{"formula": "Gd2Mo3O12", "sg": "Pba2", "xc": "DFT (r2SCAN)", "K_0 [GPa]": 43}
{"formula": "Na2MnGeO4", "sg": "Pc", "xc": "r2SCAN+U", "K_0 [GPa]": 73}
{"formula": "La3RhSn2", "sg": "#62", "xc": "r2SCAN+rVV10", "K_0 [GPa]": 50}
{"formula": "Sr2NdMn2O7", "sg": "I4/mmm", "xc": "DFT (r2SCAN)", "K_0 [GPa]": 159}
{"formula": "Cu2HgGeTeSe3", "sg": "#8", "xc": "DFT (r2SCAN)", "K_0 [GPa]": 60}
{"formula": "Rh3TlPbS2", "sg": "#166", "xc": "r2SCAN+rVV10", "K_0 [GPa]": 110}
{"formula": "Ta2VC2", "sg": "#166", "xc": "DFT (r2SCAN)", "K_0 [GPa]": 271}
{"formula": "ScAl3", "sg": "#194", "xc": "DFT (r2SCAN)", "K_0 [GPa]": 89, "experimental value": "ScAl3 (L12 ordered cubic, Pm-3m): bulk modulus = 91.5 GPa (298 K)"}